Calculated properties

Formula & Space group & System & lab value & Functional & Remark & Valence band maximum below the vacuum level [eV] \\
\hline
orthorhombic Al1 As2 Ga2 Sb1 & Imm2 & (010) surface, 8.3 Å thin film & - & PBEsol & - & 4.82 \\
Mo4GaS8 & F-43m & (001) surface, 4.8 Å film & - & r2SCAN+D3(BJ)-ATM & doubtful & 5.01 \\
trigonal As1 In3 P2 & P3m1 & (11-20) surface, 4.3 Å thin film & - & PBE & - & 5.30 \\
rhombohedral gallium(III) sulfide & R-3 & (11-20) surface, 12.4 Å thin film & - & RPBE+D3 & doubtful: the cells may differ in a second way, such as a distortion that only some of them made, so their differences needn't come from the stated change & 6.30 \\
rhombohedral Bi1 Sb1 Te3 & R3m & freestanding sheet, 2-layer slab & - & vdW-DF-cx & doubtful & 4.89 \\
SiO2 & - & (0001) film, about 7 Å thick & - & PBEsol & - & 8.45 \\
silicon & - & (111) surface, film thickness: 15.7 Å, termination: H & - & PBEsol & - & 4.71 \\
rhombohedral Bi1 Li2 Nb1 O6 & R-3 & (11-20) surface, 5.2 Å thin film & - & HSE06@PBE & - & 7.99 \\
rhombohedral ordered Mg0.5Zn0.5Se & R3m & (11-20) surface, 6.1 Å thin film & - & r²SCAN & - & 6.03 \\
B1 aluminum nitride & - & (001) surface, 10.1 Å thin film & AlN (P63mc): ionisation energy = 9.5 eV (air-exposed epitaxial film, unchanged after sputter and anneal, synchrotron ARUPS) & PBE0@PBE & - & 6.00 \\
Cl1 Sc1 Te1 & - & Si replacing Sc (SiSc) in a sheet, 14.3% Si-doped, at an in-plane biaxial strain of +1% & - & MS2 & doubtful & 5.03 \\
rhombohedral C1 Ga2 S1 & R3m & (11-20) surface, 8.8 Å thin film & - & HSE06@PBE & - & 5.50 \\
magnesium stannide & - & film, in (111) orientation,, film thickness ~12 Å & - & r²SCAN & - & 3.46 \\
chalcopyrite copper indium sulfide & - & (110) surface, 5.8 Å thin film & CuInS2 (I-42d): ionisation energy = 5.05 eV & PBE & - & 5.16 \\
trigonal As1 Ga1 In1 N1 & P3m1 & (11-20) surface, 7.5 Å thin film & - & PBEsol & - & 5.11 \\
anti-CdCl2-type cesium oxide & - & (11-20) surface, 14.4 Å thin film & - & TPSS & - & 2.06 \\
3R-molybdenum disulfide & - & freestanding sheet, thickness 1 layer & MoS2 (2H monolayer, P63/mmc): ionisation energy = 6.02 eV (monolayer, UPS) & LDA & - & 6.16 \\
half-Heusler ScNiSb & - & (110) surface, 14.9 Å thin film & - & r²SCAN & - & 3.90 \\
monoclinic ordered Ge0.5Si0.5O2 & C2 & (001) surface, 12.7 Å thin film & - & PBE & - & 8.14 \\
α-gallium oxide & - & (0001) surface, 13.4 Å thin film & - & HSE06@PBE & - & 8.19 \\
Mo2 Te6 W1 & - & freestanding sheet & - & LAK & - & 4.77 \\
indium phosphide & - & (110) surface, 8.4 Å thin film & ionisation energy = 5.85 eV ((110) face, photoemission) & PBE+D3(BJ) & - & 5.24 \\
orthorhombic S3 Sn1 Sr1 & Pnma & (010) surface, 5.8 Å thin film & - & PBEsol & - & 6.14 \\
orthorhombic rubidium aluminate & Pna21 & (010) surface, 11.9 Å thin film & - & HSE06@PBE & - & 5.83 \\